DFT results

At the r2SCAN level, Na7LiO4 (R3m) shows a pressure dependence of the mean index of refraction d⟨n⟩/dP of -4.77 10⁻³ per GPa, a maximum stress-optic coefficient of 7.07 per TPa, a maximum acousto-optic figure of merit M2 for longitudinal waves of 2.28 10⁻¹⁵ s³/kg and a maximum Brillouin figure of merit n⁷p²/(ρv) of 74.7 10⁻⁹ m² s/kg.
In experiments on BaSn(PO4)2 (C2/m), the volume is 14.13 Å³/atom (293 K, diffraction). At the LDA level, BaSn(PO4)2 (C2/m) shows a volume per atom of 13.6 Å3/atom.
At the r2SCAN level, KLiZrF6 (potassium lithium zirconium fluoride) (F-43m) shows a volume per atom of 14.9 Å3/atom.
Measurements on BN (F-43m) find a highest zone-centre phonon of 1056 cm⁻¹ (zinc blende (cubic), Raman scattering). At the r2SCAN level, BN (F-43m) (remark: without LO-TO splitting) shows a highest-frequency Γ mode without LO–TO splitting of 1044 cm-1.
According to r2SCAN, HfTc2Si (Fm-3m) has a volume per atom of 14.9 Å3/atom.
At the rev-vdW-DF2 level, Sb2TeI (R-3m) shows a D_calc of 5.89 g/cm^3, an E_compound − E_competing phases of 13 meV/atom and a DOS at the Fermi level of 0.01 per eV per atom.
At the r2SCAN level, LiMoO3 (lithium molybdenum oxide) (Im-3) shows a volume per atom of 10.3 Å3/atom.
According to r2SCAN, LiSrLaH6 (lithium strontium lanthanum hydride) (F-43m) has a volume per atom of 10.9 Å3/atom.
At the r2SCAN level, Li2TiGeB2O8 (I-4) shows a D_calc of 3.26 g/cm^3, an E_compound − E_competing phases of 40 meV/atom and a cohesive energy of 5.88 eV/atom.
According to PBEsol, Li6NiZn2Si3 (lithium nickel zinc silicide) (Imm2) has a volume per atom of 12.5 Å3/atom.
According to HSE06, LiSiC (P-3m1) has a calculated VBM–CBM gap of 0.00 eV.
At the r2SCAN+D4 level, TaNbO3Cl4 (P1) (remark: without LO-TO splitting) shows a highest-frequency Γ mode without LO–TO splitting of 811 cm-1.
According to r2SCAN, from the optical spectrum, PdTe (Fm-3m) has a plasma frequency of the conduction electrons of 8.59 eV.
At the HSE06 level, MgCuAl3Sb4 (P-43m) shows a calculated VBM–CBM gap of 0.39 eV.
At the r2SCAN level, Ni12Zn2P7 (R-3) shows a formation energy per atom of -0.42 eV/atom.
At the r2SCAN+rVV10 level, HfGeTe4 (Cmc21) shows an εs of 16.5.